DFT results

## Na2LiH3I2ClBr3 (P1)
PBEsol results
mass density: 2.884 g/cm^3
nearest-neighbor distance averaged over all atoms: 1.982 Å
lattice parameter along the a axis: 7.290 Å
b: 7.557 Å
unit-cell parameter c: 7.740 Å
mean bond length at the Li site for 4-fold coordination: 2.597 Å

## Cs₂LiInCl₆ (P3̄m1)
r2SCAN results
mass density: 3.429 g/cm^3
nearest-neighbor distance averaged over all atoms: 2.761 Å
lattice parameter along the a axis: 7.337 Å
unit-cell parameter c: 6.236 Å
average nearest-neighbor distance at the 6-coordinate In site: 2.527 Å

## magnesium wolframate (I4₁/a)
HSE06 results
mass density: 6.862 g/cm^3
nearest-neighbor distance averaged over all atoms: 1.855 Å
lattice parameter along the a axis: 4.928 Å
unit-cell parameter c: 10.85 Å
average nearest-neighbor distance at the 8-coordinate Mg site: 2.269 Å
expt.: MgWO4 (P2/c): density 6.89 g/cm³

## Cd₂Si (Fm3̄m)
r2SCAN results
mass density: 6.344 g/cm^3
nearest-neighbor distance averaged over all atoms: 2.781 Å
lattice parameter along the a axis: 6.421 Å
average nearest-neighbor distance at the 4-coordinate Cd site: 2.781 Å

## Cu6In2N (Fm-3m)
r2SCAN results
mass density: 8.701 g/cm^3
nearest-neighbor distance averaged over all atoms: 2.200 Å
lattice parameter along the a axis: 7.814 Å
average distance from the Cu site to the atoms in its nearest-neighbour shell: 2.039 Å

## Y₄SiGe₃ (Cm)
r2SCAN results
mass density: 5.558 g/cm^3
nearest-neighbor distance averaged over all atoms: 2.787 Å
lattice parameter along the a axis: 8.577 Å
b: 7.849 Å
unit-cell parameter c: 5.755 Å
β (conventional cell): 111.9 degrees

## HfNiCuAl (F4̄3m)
r2SCAN results
mass density: 9.603 g/cm^3
nearest-neighbor distance averaged over all atoms: 2.640 Å
lattice parameter along the a axis: 6.097 Å
average nearest-neighbor distance at the 8-coordinate Hf site: 2.640 Å

## Y6Zn2Al3In (I4mm)
r2SCAN results
mass density: 5.025 g/cm^3
nearest-neighbor distance averaged over all atoms: 3.110 Å
lattice parameter along the a axis: 5.061 Å
unit-cell parameter c: 22.19 Å
mean bond length at the Al site for 8-fold coordination: 3.154 Å
mean bond length at the In site for 8-fold coordination: 3.193 Å

## Ti4ZrS5Se5 (P3m1)
r²SCAN+D3(BJ) results
mass density: 4.379 g/cm^3
nearest-neighbor distance averaged over all atoms: 2.498 Å
lattice parameter along the a axis: 3.526 Å
unit-cell parameter c: 29.50 Å
average nearest-neighbor distance at the 6-coordinate Ti site: 2.495 Å

## FeB-type zirconium monogermanide
r2SCAN results
mass density: 7.234 g/cm^3
nearest-neighbor distance averaged over all atoms: 2.700 Å
lattice parameter along the a axis: 7.100 Å
b: 3.919 Å
unit-cell parameter c: 5.406 Å
mean bond length at the Ge site for 9-fold coordination: 2.796 Å

## RaAuSF (P4/nmm)
HSE06 results
mass density: 8.863 g/cm^3
nearest-neighbor distance averaged over all atoms: 2.700 Å
lattice parameter along the a axis: 4.348 Å
unit-cell parameter c: 9.394 Å
average nearest-neighbor distance at the 4-coordinate Au site: 2.686 Å

## TaRu₅ (Cmmm)
r2SCAN results
mass density: 13.32 g/cm^3
nearest-neighbor distance averaged over all atoms: 2.639 Å
lattice parameter along the a axis: 3.824 Å
b: 11.76 Å
unit-cell parameter c: 3.807 Å
average nearest-neighbor distance at the 12-coordinate Ru site: 2.715 Å

## CaGeI4 (C2/m)
r²SCAN+rVV10 results
mass density: 4.528 g/cm^3
nearest-neighbor distance averaged over all atoms: 3.032 Å
lattice parameter along the a axis: 15.76 Å
b: 4.340 Å
unit-cell parameter c: 7.575 Å
β (conventional cell): 118.5 degrees

## Ba₄SbTe₂Cl (I4/mmm)
HSE06 results
mass density: 4.705 g/cm^3
nearest-neighbor distance averaged over all atoms: 3.449 Å
lattice parameter along the a axis: 6.956 Å
unit-cell parameter c: 14.03 Å
average nearest-neighbor distance at the 6-coordinate Cl site: 3.523 Å

## Sb2BiPTe2Se4 (Cm)
r²SCAN+D3(BJ) results
mass density: 6.059 g/cm^3
nearest-neighbor distance averaged over all atoms: 2.652 Å
lattice parameter along the a axis: 14.24 Å
b: 4.038 Å
unit-cell parameter c: 10.13 Å
β (conventional cell): 96.94 degrees

## LuTi₂Al₂Ga₂ (Imm2)
r2SCAN results
mass density: 6.314 g/cm^3
nearest-neighbor distance averaged over all atoms: 2.685 Å
lattice parameter along the a axis: 5.400 Å
b: 6.734 Å
unit-cell parameter c: 6.713 Å
mean bond length at the Ga site for 9-fold coordination: 2.784 Å

## dithallium sulfide (P3̄m1)
r2SCAN results
mass density: 7.659 g/cm^3
nearest-neighbor distance averaged over all atoms: 2.930 Å
lattice parameter along the a axis: 4.180 Å
unit-cell parameter c: 6.315 Å
average nearest-neighbor distance at the 6-coordinate S site: 2.930 Å
expt.: a = 4.05, c = 6.063 Å (diffraction); Tl2S (R-3): density 8.39 g/cm³ (298 K)

## Ge₂NiH₆ (P3̄m1)
rVV10 results
mass density: 3.840 g/cm^3
nearest-neighbor distance averaged over all atoms: 1.693 Å
lattice parameter along the a axis: 5.271 Å
unit-cell parameter c: 3.774 Å
average nearest-neighbor distance at the 2-coordinate H site: 1.773 Å

## Mg₃Zn₂S₅ (I4̄m2)
r2SCAN results
mass density: 2.823 g/cm^3
nearest-neighbor distance averaged over all atoms: 2.389 Å
lattice parameter along the a axis: 3.920 Å
unit-cell parameter c: 27.86 Å
average nearest-neighbor distance at the 4-coordinate S site: 2.405 Å

## Ag₁₀PtAu (Fmmm)
r2SCAN results
mass density: 11.92 g/cm^3
nearest-neighbor distance averaged over all atoms: 2.856 Å
mean bond length at the Pt site for 12-fold coordination: 2.881 Å
mean bond length at the Au site for 12-fold coordination: 2.888 Å

## ScAlB₄ (P6/mmm), 1/1 superlattice
r2SCAN results
mass density: 3.480 g/cm^3
nearest-neighbor distance averaged over all atoms: 1.994 Å
lattice parameter along the a axis: 3.060 Å
unit-cell parameter c: 6.777 Å
mean bond length at the Sc site for 12-fold coordination: 2.519 Å
mean bond length at the Al site for 12-fold coordination: 2.379 Å

## AgNbO3 (P4mm)
HSE06 results
mass density: 6.621 g/cm^3
nearest-neighbor distance averaged over all atoms: 2.056 Å
lattice parameter along the a axis: 3.922 Å
unit-cell parameter c: 4.057 Å
average nearest-neighbor distance at the 8-coordinate Ag site: 2.728 Å
expt.: AgNbO3 (phase not stated): density 6.8 g/cm³ (theoretical (X-ray) density)

## NiMgGe (P4/nmm)
r2SCAN results
mass density: 5.535 g/cm^3
nearest-neighbor distance averaged over all atoms: 2.515 Å
lattice parameter along the a axis: 3.921 Å
unit-cell parameter c: 6.075 Å
average nearest-neighbor distance at the 10-coordinate Mg site: 2.838 Å

## Na2LaBiSe3S (Pm)
r2SCAN results
mass density: 5.095 g/cm^3
nearest-neighbor distance averaged over all atoms: 2.938 Å
lattice parameter along the a axis: 7.326 Å
b: 4.255 Å
unit-cell parameter c: 7.345 Å
β (conventional cell): 109.3 degrees